Formula  Space group  Case  Theory  Remark  E_vac − EF [eV]  experiment
B2 GaCo(110) surface  Pm-3m, cubic  8.2 Å film  WC  -  4.95  -
ZrTiC2(11-20) surface  R-3m, rhombohedral  4.8 Å film  DFT-r2SCAN  -  3.65  -
NbS2  -  neutral S vacancy in a sheet, 36-atom cell  optB88-vdW  -  5.90  -
FeSn2(101) surface  I4/mcm, tetragonal  6.1 Å film  DFT-PBEsol  not the ground state  4.24  -
TiPdGe(10-10) surface  P-62m, hexagonal  7.6 Å film  DFT-PBE  -  4.24  -
anatase IrO2(110) surface  -  6.8 Å film  DFT (LDA)  -  5.92  -
C  -  two-dimensional crystal  DFT (LDA)  -  4.54  -
Co(001) surface  Fd-3m, cubic  7.5 Å film  DFT-PBE  -  4.10  Co (P63/mmc): work function 5 eV (UPS)
LaFe2P2  -  (101) film, about 7 Å thick (on the ordered crystal's own axes), with Bi for the outermost P  DFT-PBEsol  -  4.34  -
TaMoAs2I2  Cm, monoclinic  two-dimensional crystal, 1 layer  PBE+D3(BJ)  doubtful  3.39  -
HfZrIn2(010) surface  P2_1/m, monoclinic  6.1 Å film  DFT-PBEsol  -  4.25  -
Ge2Se3S  -  two-dimensional crystal  DFT-PBE  doubtful  5.75  -